DFT (PBEsol) run on TiZnN2 (No. 156) finished: bulk modulus K = 210 GPa
r²SCAN+U run on Al2GaFeMg2O8 (No. 44) finished: bulk modulus K = 199 GPa
r2SCAN meta-GGA run on Ti4N3 (Cmmm) finished: ρ = 5.17 g/cm3, decomposition energy ΔEd (compound minus competing phases) = 14 meV per atom, cohesive energy (E_coh) = 6.48 eV per atom, Fermi-level density of states = 0.52 per eV per atom
r2SCAN meta-GGA run on Si12BC11 (P3m1) finished: net spin moment = 0.00 μB per atom
r2SCAN meta-GGA run on Rh2TiHfLi2GeSi (No. 160), temperature: 300 finished: c-axis κ_lat at room temperature from first-principles Boltzmann transport (r²SCAN) = 9.24 W m⁻¹ K⁻¹
r²SCAN+rVV10 run on ZnBi3PbLi3Cl16 (No. 3) finished: average volume per atom = 23.9 Å³ per atom
r²SCAN+rVV10 run on NiAs-type BiPt finished: ρ = 14.75 g/cm3, decomposition energy ΔEd (compound minus competing phases) = -56 meV per atom, cohesive energy (E_coh) = 4.56 eV per atom, Fermi-level density of states = 0.44 per eV per atom
perturbation theory (r²SCAN) run on WYBaKO6 (No. 216), temperature: 900, bands: hse06, carriers: electrons, doping: 19 finished: high-frequency dielectric constant ε∞ used in the AMSET calculation = 4.3
derived from AMSET without the carriers' screening of phonons (r²SCAN's bands fitted to HSE06's, with spin-orbit coupling), and from the phonons' Boltzmann equation (r²SCAN+rVV10) run on MgSnSb2 (I-42d), temperature: 300 finished: peak n-type ZT at 600 K with the lattice thermal conductivity scaled from 300 K = 0.63
r²SCAN, from the optical spectrum run on BeB4 (No. 229) finished: Drude plasma frequency = 10.01 eV
r2SCAN meta-GGA run on ErLuH2O2 (P-4m2), (100) surface (remark: 4f levels left out) finished: ionisation energy = 5.17 eV
r2SCAN meta-GGA run on ScZr3Ru4 (Im-3m) finished: heat of formation = -0.73 eV per atom
evGW0 run on Mg2TlSbO6 (No. 146) finished: calculated band-gap energy = 3.49 eV
HSE06 hybrid DFT run on GaSbS (No. 62) finished: calculated band-gap energy = 1.66 eV
r2SCAN meta-GGA run on Ba2C6F3 (No. 164) finished: average volume per atom = 12.9 Å³ per atom
r2SCAN meta-GGA run on Al3Zr5C7 (No. 156) finished: calculated band-gap energy = 0.00 eV
r2SCAN meta-GGA run on AlNaTe2 (No. 2) finished: bulk modulus K = 19 GPa
r2SCAN meta-GGA run on Al13Cu3O26H10 (No. 166) finished: calculated band-gap energy = 2.75 eV
r2SCAN meta-GGA run on Al2AgLiTe4 (No. 82) finished: bulk modulus K = 38 GPa
r²SCAN+rVV10 run on MoInS2 (No. 164) finished: ρ = 5.59 g/cm3, decomposition energy ΔEd (compound minus competing phases) = 37 meV per atom, cohesive energy (E_coh) = 4.41 eV per atom, Fermi-level density of states = 0.17 per eV per atom
r2SCAN meta-GGA run on Lu2Li3RbO5 (No. 63), (131) surface plane finished: surface formation energy = 0.91 J m-2
r²SCAN, intrinsic part, bands filled at 300 K run on BiThSb (No. 129) finished: spin-Hall conductivity (SHC) at the r²SCAN level = 164 ħ/e S/cm, collinear spin Hall conductivity from r2SCAN with spins parallel to the spin current = 196 ħ/e S/cm
r2SCAN meta-GGA run on Sn2PSe (No. 166), (10-14) surface plane finished: E_vac − EF = 4.48 eV
r2SCAN meta-GGA run on In2AgLa3Se8 (No. 26) finished: heat of formation = -1.48 eV per atom
harmonic phonons in HSE06 (as a correction to r²SCAN's) run on CuRbS (No. 194), element: Cu finished: HSE06 frequency of the softest zone-centre optic mode (negative when imaginary) = 59 cm^-1, HSE06 highest zone-center phonon frequency without the non-analytical correction = 225 cm^-1, minimum phonon frequency over cell-doubling q-points from HSE06 (negative values denote imaginary frequencies) = 33 cm^-1, HSE06 most negative phonon frequency (0 if no imaginary modes) = 0 cm^-1, upper limit of the phonon spectrum calculated with HSE06 = 307 cm^-1, first moment of the normalized HSE06 phonon DOS = 138 cm^-1
HSE06 hybrid DFT run on Al4GeSiAs4 (No. 160) finished: calculated band-gap energy = 1.17 eV
Boltzmann equation in PET-OMat, on a structure that the potential relaxed and DFT didn't run on V2ThSrO6 (No. 26), temperature: 300 finished: orientationally averaged κph at room temperature from the BTE with MLIP force constants = 4.01 W m⁻¹ K⁻¹, lattice thermal conductivity (LTC) along the highest-LTC direction, MLFF-based BTE, 300 K = 4.71 W m⁻¹ K⁻¹, Boltzmann-transport lattice thermal conductivity κl along the poorest-conducting direction at room temperature from a machine-learned force field = 3.31 W m⁻¹ K⁻¹, lattice thermal conductivity anisotropy ratio κ_max/κ_min at room temperature (BTE, machine-learned potential) = 1.42, mean phonon thermal conductivity κph at room temperature for isotopically pure material (Boltzmann transport, machine-learned force field) = 4.01 W m⁻¹ K⁻¹, average phonon linewidth as a percentage of frequency at room temperature from a BTE calculation with a machine learning potential (MLP) = 2.82 %
r2SCAN meta-GGA run on Y6C2O2N (P-3m1) finished: average volume per atom = 16.9 Å³ per atom
r2SCAN meta-GGA run on GaCa4LiAs4 (No. 8) finished: bulk modulus K = 46 GPa
strained cells' stresses (r²SCAN+rVV10) run on Sb2Te3 (No. 62), temperature: 600, carriers: electrons, doping: 19 finished: input longitudinal modulus for the AMSET calculation = 40 GPa
r²SCAN+rVV10 run on GeBr2 (Cmcm) finished: average volume per atom = 35.1 Å³ per atom [experiment: GeBr2 (P21/c): volume = 30.49 Å³/atom (diffraction)]
HSE06 hybrid DFT run on Mg2Ba4B3C9O15N9 (No. 1) finished: calculated band-gap energy = 5.81 eV